Simulation summary

Task: estimate the AM05 result for ordered Zn₀.₅Cd₀.₅S₀.₂₅Te₀.₇₅ [C2].
Answer: mixing enthalpy with respect to I4̄2m Zn₄STe₃ and I4̄2m Cd₄STe₃ 3.791 meV/atom

Task: estimate the MACE-MPA-0 (machine-learned potential) result for Ti₃MoIr₂ intermetallic [Cmmm].
Answer: B0 198 GPa

Experimentally, unstrained KNbO3 (orthorhombic perovskite, Amm2) has a highest zone-centre phonon of 600 cm⁻¹ (ceramic, 300 K, Raman).
Q: What does DFT (PBEsol) give for potassium niobium oxide (KNbO₃) [P4mm] (+1% axial strain in the [001] direction) (remark: without LO-TO splitting)?
A: The highest optical phonon frequency at Γ is 604 cm⁻¹.

Q: What does r2SCAN meta-GGA give for HgRhNiIn intermetallic [F4̄3m] (cell parameters taken from MgRhNiIn) (remark: without LO-TO splitting)?
A: The highest optical phonon frequency at Γ is 204 cm⁻¹.

Task: estimate the DFT (PBEsol) result for ordered CuAl₀.₅Ga₀.₅O₂ [P6̄m2] (superlattice period 2 + 2).
Answer: electron effective mass m* 0.65 m_0

Q: What does vdW-DF2 give for Mg₂Al₂Te₄Se [P3̄m1] (+1% axial strain in the [11̄00] direction)?
A: The min. optical phonon freq. at Γ (imag. as negative) is -44.05 cm⁻¹.

Q: What does HSE06 hybrid DFT give for Ga₂AlBP₄ [R3m]?
A: The theoretical lowest direct bandgap is 1.652 eV.

Task: estimate the HSE06 hybrid DFT result for BNbO₄ [F4̄3m].
Answer: min. optical phonon freq. at Γ (imag. as negative) 45.00 cm⁻¹

Q: What does DFT-LDA give for aluminum sulfide (AlS) [P6₃/mmc] (remark: without LO-TO splitting)?
A: The highest optical phonon frequency at Γ is 500 cm⁻¹.

Q: What does PET-OMat-S (machine-learned potential) give for ScLaNi₄ intermetallic [F4̄3m]?
A: The B0 is 115 GPa.

Q: What does DFT (PBEsol) give for Cu3Au-type MnPt₃ ((110) biaxial strain, ε = -0.8%)?
A: The theoretical Eg is 0.00 eV.

Task: estimate the HSE06 hybrid DFT result for gold tin antimonide (Au₂SnSb) [R3̄m] ((112̄0) biaxial strain, ε = +1.5%).
Answer: min. optical phonon freq. at Γ (imag. as negative) 65.50 cm⁻¹

Q: What does WC give for cobalt gallium fluoride (CoGaF₆) [R3̄]?
A: The net spin moment is 0.50 μ_B/atom.

Task: estimate the rVV10 result for PbZnSSe [P6₃mc].
Answer: elastic constant C13 21.22 GPa, elastic constant C33 67.16 GPa, elastic constant C44 7.98 GPa and Poisson's ratio (Hill) 0.340

As measured, CdBr2 (R-3m) has a band gap of 4.5 eV.
Task: estimate the DD-r2SCANH result for CdBr2 [P3m1].
Answer: theoretical Eg 5.22 eV

Q: What does DFT (PBEsol) give for ordered CuGa₀.₅Al₀.₅S₂ [I4̄2m]?
A: The atomic volume is 18.1 Å³ per atom.

Q: What does r2SCAN meta-GGA give for Cd₂AsI [I4̄2d] (cell parameters taken from Cd₂AsBr)?
A: The theoretical lowest direct bandgap is 1.246 eV.

As measured, unstrained MgSe (zinc blende, F-43m) has a band gap of 4.05 eV (300 K).
Task: estimate the r2SCAN+D3(BJ) result for NiAs-type MgSe ((0001) biaxial strain, ε∥ = +1.5%, ε⊥ = 0).
Answer: theoretical lowest direct bandgap 3.210 eV

Q: What does r2SCAN meta-GGA give for ordered HfSi₀.₅Ge₀.₅O₄ [I4̄m2]?
A: The polycrystalline shear modulus in the Voigt-Reuss-Hill approximation is 106.6 GPa, the VRH Young's modulus is 277.6 GPa, the highest Gamma-point phonon wavenumber of the calculated cell is 993.1 cm⁻¹, the mixing enthalpy with respect to I41/amd HfSiO₄ and I41/amd HfGeO₄ is 6.810 meV/atom, the Poisson's ratio (Hill) is 0.302 and the vL (polycrystal) is 7.180 km/s.

Q: What does DFT (PBEsol) give for zinc tin selenide (Zn₂SnSe₄) [I4̄2m]?
A: The formation enthalpy is -0.50 eV per atom.

Task: estimate the DFT-LDA result for Si2SnGe [Cc] (+1% uniaxial strain along [001]).
Answer: atomic volume 23.1 Å³ per atom

Task: estimate the r2SCAN+rVV10 result for WPt3S8 [P-3m1].
Answer: min. optical phonon freq. at Γ (imag. as negative) 21.41 cm⁻¹

Q: What does HSE06 hybrid DFT give for KSrBi intermetallic [P4/nmm]?
A: The lattice constant a is 5.689 angstrom, the unit-cell edge length c is 8.581 angstrom, the density is 4.014 g/cc, the average nearest-neighbor distance ⟨dNN⟩ is 3.432 angstrom and the average nearest-neighbor distance for potassium atoms is 3.544 angstrom.

Task: estimate the MACE-MPA-0+D3(BJ) (machine-learned potential) result for LuSc3S3O4 [Amm2].
Answer: elastic Debye temperature θD 394.7 K

Task: estimate the r2SCAN meta-GGA result for potassium lithium palladium oxide (KLiPdO₂) [C2/m].
Answer: atomic volume 15.8 Å³ per atom

Q: What does DFT (PBEsol) give for CoRh₄Al₅ intermetallic [P4/m]?
A: The atomic volume is 12.8 Å³ per atom.

Q: What does M06-SX give for mercury scandium gold silicide (HgScAu₂Si₂) [P6̄m2] ((0001) biaxial strain, ε∥ = +4.5%, ε⊥ = 0)?
A: The DOS within ~0.2 eV of EF is 0.246 states/eV per atom.

Q: What does DFT (PBEsol) give for ordered Sb₁.₅As₂.₅Ga [R3m] (remark: without LO-TO splitting)?
A: The highest optical phonon frequency at Γ is 273 cm⁻¹.

Experiment gives unstrained LiNbO2 (P63/mmc) a = 2.9, c = 10.46 Å (experimental value quoted from earlier work).
Task: estimate the r2SCAN meta-GGA result for lithium niobite (LiNbO₂) ((112̄0) biaxial strain, ε = +2.4%).
Answer: lattice constant a 2.949 angstrom, unit-cell edge length c 10.67 angstrom, density 5.540 g/cc, average nearest-neighbor distance ⟨dNN⟩ 2.132 angstrom, min. Nb–1NN distance 2.139 angstrom and maximum first-shell bond length around niobium 2.169 angstrom

Task: estimate the LDA+U result for AlVO4 [F-43m].
Answer: polycrystalline shear modulus in the Voigt-Reuss-Hill approximation 19.89 GPa, VRH Young's modulus 55.94 GPa, elastic constant C11 115.2 GPa, elastic constant C12 90.89 GPa and elastic constant C44 27.65 GPa

Q: What does SG4 give for SrCaNBr [P3̄m1]?
A: The min. optical phonon freq. at Γ (imag. as negative) is 51.61 cm⁻¹, the mean electronic dielectric constant ε∞ is 5.178, the n_avg (long-wavelength limit, mean over directions) is 2.276 and the birefringence (ne − no) is -0.038.

Task: estimate the DFT (PBEsol) result for Sr2CdSe3 [Immm].
Answer: speed of sound (shear waves, polycrystal) 2.093 km/s and elastic Debye temperature θD 231.2 K